We ran DFT-HSE06 on the (010) surface of CdHg2Zn2Se5 (Imm2) (4.2 Å film) and found that its computed band-gap energy is 2.20 eV.
We ran HSE06+D3(BJ) on WMoTa2S8 (Pmm2, no. 25) and found that its computed band-gap energy is 0.00 eV.
When Zn4MgO5 (010) (Immm, no. 71) (film thickness 8.5 Å) is calculated with HISS, the computed band-gap energy is 3.73 eV. Measurements on Zn0.8Mg0.2O (alloy, wurtzite, P63mc) find an optical gap of 3.75 eV (film, 300 K, nominal composition, Mg fraction 0.1725 by EDX, Tauc plot of absorption).
When CaP4 (010) (P2_1/c, no. 14) (film thickness 10.3 Å) is calculated with DFT-HSE06, the computed band-gap energy is 1.44 eV.
When Ga2Te5 (C2/m, no. 12) is calculated with HSE06+D3, the computed band-gap energy is 0.87 eV. In experiments on Ga2Te5 (I4/m), the smallest direct gap is 1.36 eV (film, optical absorption corrected for scattering).
When Ni2Zr5 (100) (C2/c, no. 15) (film thickness 7.6 Å) is calculated with DFT-PBEsol, the computed band-gap energy is 0.00 eV.
We ran N12 on the (010) surface of R-Nb2O5 (C2/m) (9.6 Å film) and found that its computed band-gap energy is 2.17 eV. When bulk Nb2O5 (phase not stated) is measured, the band gap is 3.4 eV (approximate).
We ran DFT-PBEsol on Ca4Fe4P4C3N (I4mm) and found that its computed band-gap energy is 0.00 eV.
When Co4FeGe (110) (C2/m, no. 12) (film thickness 12.6 Å) is calculated with HISS, the computed band-gap energy is 0.00 eV.
We ran DFT-PBEsol on Pt5Co3Fe2 (110) (P4/mmm, no. 123) (film thickness 7.6 Å) and found that its computed band-gap energy is 0.00 eV.
When RhFe4Zr5 (110) (P4/mmm, no. 123) (film thickness 8.9 Å) is calculated with HSE03, the computed band-gap energy is 0.00 eV.
When HfPdAu2 (Pmmn) is calculated with HISS, the computed band-gap energy is 0.00 eV.
When the (001) surface of Au4Si (C2221) (3.9 Å film) is calculated with DFT (LDA), the computed band-gap energy is 0.00 eV.
We ran DFT-PBEsol on InScLi2Te4 (Fdd2, no. 43) (remark: doubtful: the gap is so narrow that the bands may be crossed or inverted) and found that its computed band-gap energy is 0.04 eV.
When In2Nb5 (001) (C2/m, no. 12) (film thickness 14.7 Å) is calculated with DFT-HSE06, the computed band-gap energy is 0.00 eV.
We ran DFT-PBEsol on IrFe5 (010) (Cmmm, no. 65) (film thickness 13.0 Å) and found that its computed band-gap energy is 0.00 eV.
We ran DFT-r2SCAN on HfTiNiSi2 (I-4m2) and found that its computed band-gap energy is 0.00 eV.
When the (0001) surface of Ag3ZnIn3 (P63/mmc) (6.7 Å film) is calculated with HISS, the computed band-gap energy is 0.00 eV.
When Al2InP2As (010) (Cm, no. 8) (film thickness 8.0 Å) is calculated with HSEsol, the computed band-gap energy is 2.05 eV.
When the (110) surface of TiPd2Zn3 (P4mm) (6.7 Å film) is calculated with DFT (LDA), the computed band-gap energy is 0.00 eV.
When NbAlO4 (001) (P2/c, no. 13) (film thickness 4.9 Å) is calculated with TASK, the computed band-gap energy is 3.73 eV.
When the (0001) surface of RuRh (P-3m1) (17.1 Å film) is calculated with r²SCAN+SOC, the computed band-gap energy is 0.00 eV.
We ran rev-vdW-DF2 on AlTaSi (P3_212, no. 153) and found that its computed band-gap energy is 0.00 eV.
We ran GW (G₀W₀@r²SCAN) on TiHfS4 (P2_1, no. 4) and found that its computed band-gap energy is 1.20 eV.
We ran DFT-HSE06 on the (010) surface of ZrTaW2C4 (P21/m) (4.7 Å film) and found that its computed band-gap energy is 0.00 eV.
When CuSr2 (010) (C2/m, no. 12) (film thickness 8.6 Å) is calculated with DFT-HSE06, the computed band-gap energy is 0.00 eV.
When ZnHg2Te3 (010) (Cc, no. 9) (film thickness 13.5 Å) is calculated with DFT-HSE06, the computed band-gap energy is 1.28 eV.
We ran PBEsol+D3(BJ) on CuNaC2 (110) (P4/mmm, no. 123) (film thickness 7.9 Å) and found that its computed band-gap energy is 1.40 eV.
We ran HSEsol on the (101) surface of IrIn2 (I4/mcm) (12.8 Å film) and found that its computed band-gap energy is 0.00 eV.
When RhV (101) (P4/mmm, no. 123) (film thickness 10.8 Å) is calculated with MS-B86bl, the computed band-gap energy is 0.00 eV.
We ran DFT-r2SCAN on Mn2YGe2 (100) (I4/mmm, no. 139) (film thickness 5.8 Å) and found that its computed band-gap energy is 0.00 eV.
We ran DFT (LDA) on SrCO3 (Ama2, no. 40) and found that its computed band-gap energy is 4.42 eV.